Computed values

[PBE] Mg4SnSiO8 (F-43m, #216): lattice constant a = 8.433 Å
[LDA] ScGaN2(11-20) slab (R-3m, #166), 4.6 Å film: electron affinity = 3.91 eV
[SevenNet-0 (machine-learned potential)] Li5GaN2Te (P4/mmm), As substituting for Te, 1 in 4: substitution energy = 0.14 eV
[PBEsol] clinocervantite (SbO2): theoretical smallest direct gap = 2.283 eV; vs measured: SbO2 (Pna21): band gap 3.26 eV (powder, UV-vis absorption at room temperature)
[WC] Mn2SbBi (P-6m2, #187): theoretical band gap = 0.00 eV
[LDA] TiGeSi(010) slab (Imm2, #44), 7.0 Å film: work function = 4.53 eV
[HSEsol] MgCd2Zn3O6 (C222): theoretical widest gap near the Fermi level = 1.932 eV, theoretical gap between filled and empty levels = 1.932 eV
[PBEsol+D3] In, film with its surfaces parallel to the (111) planes, about 10 Å thick, with Sr for the outermost In (remark: doubtful): density of states within about 0.2 eV of the Fermi level = 0.818 states/eV per atom